First-principles data

1. Al2La6NO (Fm-3m), zinc on the aluminum site, 1 out of 8: r²SCAN lattice constant a 10.13 Å, mean distance from the doped site to its 12 nearest neighbours 3.593 Å, change in volume per atom -0.136 %
2. GdCrO3 (Pnma): GGA-PBEsol (remark: not the ground state) lattice constant a 5.521 Å, lattice constant b 7.555 Å, lattice constant c 5.265 Å, density 7.781 g/cm³, mean distance to the nearest neighbour 2.031 Å, shortest distance between two atoms 1.967 Å [lab value: a = 5.515, b = 7.6, c = 5.312 Å (diffraction, on the paper's own axes), density 7.662 g/cm³ (perovskite, from unit-cell volume)]
3. β-indium(II) selenide, ruthenium on the indium site, 1 out of 16: r2SCAN+D3(BJ) lattice constant a 4.011 Å, lattice constant c 16.84 Å, mean distance from the doped site to its 4 nearest neighbours 2.453 Å, change in volume per atom -1.615 %
4. Ca2Al2O5 (C2A) (Ima2), sodium on the aluminum site (4-fold site), 1 out of 8: r²SCAN lattice constant a 14.90 Å, lattice constant b 5.347 Å, lattice constant c 5.222 Å, mean distance from the doped site to its 4 nearest neighbours 2.167 Å, change in volume per atom 2.452 %
5. Ag2S (silver(I) sulfide) (Cmcm): GGA-PBEsol lattice constant a 4.646 Å, lattice constant b 6.948 Å, lattice constant c 7.226 Å
6. In6P2AsSb3 (Pmm2), cadmium on the indium site (site 6 of 6), 1 out of 12: r²SCAN lattice constant a 4.412 Å, lattice constant b 4.375 Å, lattice constant c 19.02 Å, mean distance from the doped site to its 4 nearest neighbours 2.708 Å, change in volume per atom -0.395 %
7. PbSi5Ge6 (P3m1), phosphorus on the germanium site (site 2 of 6), 1 out of 18: r²SCAN lattice constant a 3.973 Å, lattice constant c 19.95 Å, mean distance from the doped site to its 4 nearest neighbours 2.528 Å, change in volume per atom -0.274 %
8. Rh4La2Ge3Si (P-4m2): r²SCAN lattice constant a 4.268 Å, lattice constant c 10.08 Å
9. kesterite copper zinc tin selenide, tellurium on the copper site (site 1 of 2), 1 out of 8: r²SCAN lattice constant a 5.739 Å, lattice constant c 11.57 Å, mean distance from the doped site to its 4 nearest neighbours 2.852 Å, change in volume per atom 3.075 %
10. BiFr3 (Fm-3m), tellurium on the bismuth site, 1 out of 8: r²SCAN lattice constant a 9.648 Å, mean distance from the doped site to its 8 nearest neighbours 4.117 Å, change in volume per atom 1.677 %
11. La8SiGe5 (I-4): r²SCAN lattice constant a 9.393 Å, lattice constant c 9.384 Å
12. Sn2GeSi (Cm): r²SCAN lattice constant a 22.17 Å, lattice constant b 4.279 Å, lattice constant c 7.052 Å
13. In2BP3 (I-4m2): r²SCAN lattice constant a 3.769 Å, lattice constant c 17.23 Å, density 4.524 g/cm³, mean distance to the nearest neighbour 2.317 Å, shortest distance between two atoms 2.151 Å
14. VTaCSi (P-3m1), B substituting for C (next to 6 V), 1 in 8: r²SCAN lattice constant a 3.094 Å, lattice constant c 12.10 Å, mean distance from the doped site to its 6 nearest neighbours 2.119 Å, change in volume per atom 0.443 %
15. Ta2PtS6 (C2/m): r2SCAN+D3(BJ) lattice constant a 11.88 Å, lattice constant b 3.272 Å, lattice constant c 9.944 Å, density 7.151 g/cm³, mean distance to the nearest neighbour 2.397 Å, β of the conventional cell 115.8 °
16. W3SnS7Se (P3m1), As substituting for S (site 7 of 7), 1 in 21: r2SCAN+rVV10 lattice constant a 3.298 Å, lattice constant c 24.83 Å, mean distance from the doped site to its 3 nearest neighbours 2.547 Å, change in volume per atom 0.188 %
17. La6As2P3Se (P-1), silicon on the arsenic site, 1 out of 6: r²SCAN lattice constant a 4.326 Å, lattice constant b 8.671 Å, lattice constant c 9.679 Å, mean distance from the doped site to its 6 nearest neighbours 3.067 Å, change in volume per atom 0.297 %
18. IrSc2Mg (Fm-3m): r²SCAN lattice constant a 6.673 Å, density 6.850 g/cm³, mean distance to the nearest neighbour 2.889 Å, shortest distance between two atoms 2.889 Å
19. Zn2Pd9Pt (P4/mmm): r²SCAN lattice constant a 3.879 Å, lattice constant c 11.69 Å
20. BaP2O4H4 (Ccce): r2SCAN+D3(BJ) lattice constant a 6.266 Å, lattice constant c 6.136 Å [lab value: a = 6.239, b = 15.584, c = 6.173 Å (296 K, diffraction, on the paper's own axes)]
21. Cu2CdSnS4 (CCdTS) (Fmm2): HSE lattice constant a 7.945 Å, lattice constant b 7.948 Å, lattice constant c 10.90 Å, density 4.692 g/cm³, mean distance to the nearest neighbour 2.377 Å, mean distance from Sn to its 4 nearest neighbours 2.416 Å [lab value: Cu2CdSnS4 (tetragonal, I-42m): density 4.75 g/cm³]
22. AlAgAu2 (P4/mmm): r²SCAN lattice constant a 3.100 Å, lattice constant c 6.942 Å, density 13.16 g/cm³, mean distance to the nearest neighbour 2.739 Å, shortest distance between two atoms 2.678 Å
23. BiCu3Te4 (Fmm2): r²SCAN lattice constant a 8.652 Å, lattice constant b 8.654 Å, lattice constant c 12.24 Å, density 6.595 g/cm³, mean distance to the nearest neighbour 2.608 Å, mean distance from Bi to its 4 nearest neighbours 2.957 Å
24. AgInSeO5 (C2/c): r²SCAN lattice constant a 7.290 Å, lattice constant b 9.242 Å, lattice constant c 7.349 Å